DFT results

crystal, space group, case, functional, remark, result, experiment
PtSiCSn, P3m1, -, rev-vdW-DF2, -, V/N 16 Å³/atom, -
ZrSSe, -, sheet, LDA (VWN), -, calculated band gap 0.8 eV, -
rock-salt TiC, Fm-3m, -, DFT (PBE), -, V/N 10 Å³/atom, volume 10.13 Å³/atom (diffraction)
Ta2CS, No. 166, -, r2SCAN meta-GGA, -, heat of formation -0.8 eV/atom, -
elpasolite Rb2KFeF6, -, -, DFT (PBEsol), -, largest single-site spin moment (m_max) 4.149 μ_B, -
AgBiO2, P4mm, -, r2SCAN+rVV10, doubtful: the gap is so narrow that the bands may be inverted, direction-averaged hole mass mh (harmonic mean) 0.526 mₑ, -
Zr2InS3, No. 164, "biaxial ε∥ = -0.8%, (10-10) plane", DFT (PBE), -, density of states within about 0.2 eV of the Fermi energy 0.472 states/eV per atom; E_strain 0.755 meV/atom; average in-plane stress (tensile positive) -0.671 GPa, -
SiO2, No. 181, "biaxial ε∥ = -2.4%, (0001) plane", r2SCAN+rVV10, -, E_strain 7.685 meV/atom; average in-plane stress (tensile positive) -3.539 GPa, -
Na4CuPdF8, No. 2, "biaxial ε∥ = +1.6%, (100) plane", DFT (PBEsol), -, largest single-site spin moment (m_max) 0.696 μ_B; E_strain 1.240 meV/atom; average in-plane stress (tensile positive) 0.962 GPa, -
CdZnTe2, No. 160, -, MACE-MPA-0 (machine-learned potential), -, lowest optical phonon frequency at Γ (imaginary shown as negative) 32.08 1/cm, -
O3-NaCoO2, No. 166, +3% uniaxial strain parallel to [1-100], DFT-LDA, -, "E_strain 7.229 meV/atom; σ (uniaxial, tension positive) 8.806 GPa", -
MnCo2, No. 227, -, WC, -, calculated band gap 0.0 eV, -
IrNiSi, No. 216, -, DFT (PBE), -, V/N 14 Å³/atom, -
Na4FeO3, No. 9, ferromagnetic configuration, mBJ, -, largest single-site spin moment (m_max) 3.527 μ_B, -
Sn2NBr, -, "nanosheet, uniaxial strain of -0.8% in the sheet plane, transverse to the shortest primitive vector", PET-OMAD-S+D3(BJ) (machine-learned potential), -, E_strain 0.138 meV/atom; uniaxial stress as force per unit width (positive for tension) -0.319 N/m, -
Mg3HgSTe3, No. 25, "under uniaxial strain of +1% in the [100] direction, other dimensions fixed", DFT (PBEsol), -, average nearest-neighbor distance 2.635 Å; minimum first-shell distance around S 2.450 Å; maximum first-shell bond length around sulfur 2.649 Å, -
Na4SiCS6, No. 5, -, optB88-vdW, doubtful: it includes the strain energy of another functional's geometry, heat of formation -0.9 eV/atom, -
H4MgZnO4, C2/m, +1.5% uniaxial strain along [010], PET-OMat-S+D3(BJ) (machine-learned potential), -, V/N 8 Å³/atom, -
Ge2BiSb3Te8, No. 6, "biaxial ε∥ = +0.75%, (001) plane", rev-vdW-DF2, -, lattice parameter a 7.513 Å; lattice parameter b 4.327 Å; cell length c 13.93 Å; ρ 6.490 g/cm^3; average nearest-neighbor distance 2.992 Å; minimum first-shell distance around Ge 2.855 Å, -
GeSi2N4, No. 11, "+2% equibiaxial strain in (001), other strain components zero", DFT (PBE), -, calculated band gap 3.1 eV, -
Cd2SeTe, No. 166, -, DFT (PBEsol), -, density of states within about 0.2 eV of the Fermi energy 0.324 states/eV per atom; average electron speed at the Fermi level 4.585 10⁵ m/s, -
Si3Ge2Sn, No. 156, "+1% equibiaxial strain in (0001), other strain components zero", GFN1-xTB (tight binding), -, lowest optical phonon frequency at Γ (imaginary shown as negative) 40.50 1/cm, -
Ba2MgF6, No. 164, -, HSE06@PBE, -, calculated band gap 7.2 eV, -
InGaAl4Sb6, P3m1, -, PET-OMat-S (machine-learned potential), -, V/N 31 Å³/atom, -